Simulation summary

* zinc-blende GaP (F-43m), (110) surface, 5.8 Å film: rSCAN computed bandgap energy 0.61 eV; vs lab value: GaP (F-43m): band gap = 2.25 eV (p-type)
* PtMn (P4/mmm, no. 123), (101) surface, 8.9 Å film: LDA (remark: not the ground state) computed bandgap energy 0.00 eV; vs lab value: bulk PtMn (P4/mmm): band gap = 0 eV (metallic, no gap)
* hexagonal CrSi2, (0001) surface, 12.6 Å film: PBEsol (remark: doubtful) computed bandgap energy 0.00 eV; vs lab value: bulk CrSi2 (P6222): band gap = 0.35 eV
* Hf2SiGeO8 (Cmmm): r2SCAN computed bandgap energy 2.24 eV
* Cd4MgZn3Te8 (I-4m2, no. 119): PBE+rVV10L computed bandgap energy 0.98 eV
* alpha-cristobalite SiO2, (001) surface, 5.3 Å film: r2SCAN computed bandgap energy 3.85 eV; vs lab value: bulk SiO2 (amorphous, fused silica): band gap = 9.0 eV (298 K)
* Li2TaSbO6 (R-3, no. 148), (11-20) surface, 5.2 Å film: PBE computed bandgap energy 2.53 eV
* zinc-blende SnSi: HSE06 computed bandgap energy 0.99 eV
* CdZnTe2 (P3m1, no. 156): HSE06 computed bandgap energy 1.50 eV
* TiAl4, film with its surfaces parallel to the (001) planes, about 10 Å thick ({310} on the underlying cubic axes): PBE+rVV10L computed bandgap energy 0.00 eV
* HfSnGe2O8 (C222, no. 21): PBE computed bandgap energy 1.84 eV
* cubic TiH2, (111) surface, 15.3 Å film: PBEsol computed bandgap energy 0.00 eV; vs lab value: bulk TiH2 (Fm-3m): band gap = 0 eV (metallic, no gap)
* ZnSnO3 (C2/m, no. 12): HSE06@PBE computed bandgap energy 3.23 eV; vs lab value: ZnSnO3 (phase not stated): band gap = 3.5 eV (1e+20 carriers per cm³)
* Li2PtF6 (P42/mnm, no. 136): rSCAN computed bandgap energy 2.96 eV
* In3PSb2 (Imm2, no. 44), (010) surface, 6.7 Å film: PBE+D3(BJ) computed bandgap energy 0.32 eV
* baddeleyite-type TiO2: HSE06 computed bandgap energy 3.73 eV; vs lab value: TiO2 (anatase, I41/amd): band gap = 3.2 eV (bulk)
* CdBrI (P3m1), sheet, 4 layers: PBE+D3 computed bandgap energy 1.63 eV
* LiBeBO3 (P-1, no. 2), (010) surface, 4.0 Å film: HSE06@PBE computed bandgap energy 5.97 eV
* NaFeAs (P4/nmm, no. 129), (100) surface, 9.8 Å film: r2SCAN (remark: doubtful) computed bandgap energy 0.00 eV
* alpha-NaS, (10-10) surface, 11.0 Å film: PBE0@PBE computed bandgap energy 2.15 eV
* CsCNS (Pnma), (100) surface, 11.9 Å film: HSE06@PBE computed bandgap energy 5.14 eV
* zinc-blende ZnO, (110) surface, 11.3 Å film: HSE06@PBE computed bandgap energy 2.72 eV; vs lab value: bulk ZnO (zinc blende, F-43m): band gap = 3.27 eV
* AlAs, (110) surface, 8.1 Å film: PBE0@PBE computed bandgap energy 2.45 eV; vs lab value: bulk AlAs (zinc blende, F-43m): band gap = 2.2 eV (300 K)
* Ga3AsP2O12 (C2, no. 5): SCAN computed bandgap energy 4.60 eV